Simulation summary

PdAg2 (Pnma, #62), (001) surface plane, film 13.6 angstroms in thickness by BEEF-vdW => computed band-gap energy 0.00 eV
Ti7Nb3 (C2/m, #12), (110) surface plane, film 13.0 angstroms in thickness by r²SCAN => computed band-gap energy 0.00 eV [measured: bulk Ti7Nb3 (phase not stated): band gap = 0 eV (a metal, no gap)]
CsKSiH6 (F-43m) by HSE06 => computed band-gap energy 3.21 eV
MnCuGa (P-62m, #189), (10-10) surface plane, film 20.1 angstroms in thickness by HSE06 => computed band-gap energy 0.00 eV
Mg3Y2Au4 (P-3m1, #164), (11-20) surface plane, film 9.5 angstroms in thickness by r²SCAN+SOC => computed band-gap energy 0.00 eV
TiPdZnAl (F-43m, #216) by HSE06 => computed band-gap energy 0.00 eV
Zr2MnRh (P4/mmm), (110) surface, 9.0 Å film by HISS => computed band-gap energy 0.00 eV
Rb4SeTe (R-3m, #166), (11-20) surface plane, film 11.6 angstroms in thickness by N12-SX => computed band-gap energy 2.27 eV
MgPt2Al (P4/mmm), (110) surface, 6.1 Å film by HSE06 => computed band-gap energy 0.00 eV
B19 WIr, (110) surface plane, film 3.5 angstroms in thickness by PBEsol => computed band-gap energy 0.00 eV
ScOsGe (P-62m, #189) by HSEsol => computed band-gap energy 0.00 eV
AuIn (P6_3/mmc, #194), (10-10) surface plane, film 7.4 angstroms in thickness by HSE06 => computed band-gap energy 0.00 eV [measured: bulk AuIn (phase not stated): band gap = 0 eV (a metal, no gap)]
ZrPo (P63/mmc), (10-10) surface, 6.5 Å film by r²SCAN+SOC => computed band-gap energy 0.00 eV
Y3AgZn2 (P4/mmm, #123), (101) surface plane, film 10.1 angstroms in thickness by MS-B86bl => computed band-gap energy 0.00 eV
Cu3ZnAl2 (Imma, #74), (001) surface plane, film 12.5 angstroms in thickness by r²SCAN => computed band-gap energy 0.00 eV
Li2O (P4_2/mnm, #136), (110) surface plane, film 9.1 angstroms in thickness by optB88-vdW => computed band-gap energy 2.27 eV [measured: bulk Li2O (Fm-3m): band gap = 8.0 eV]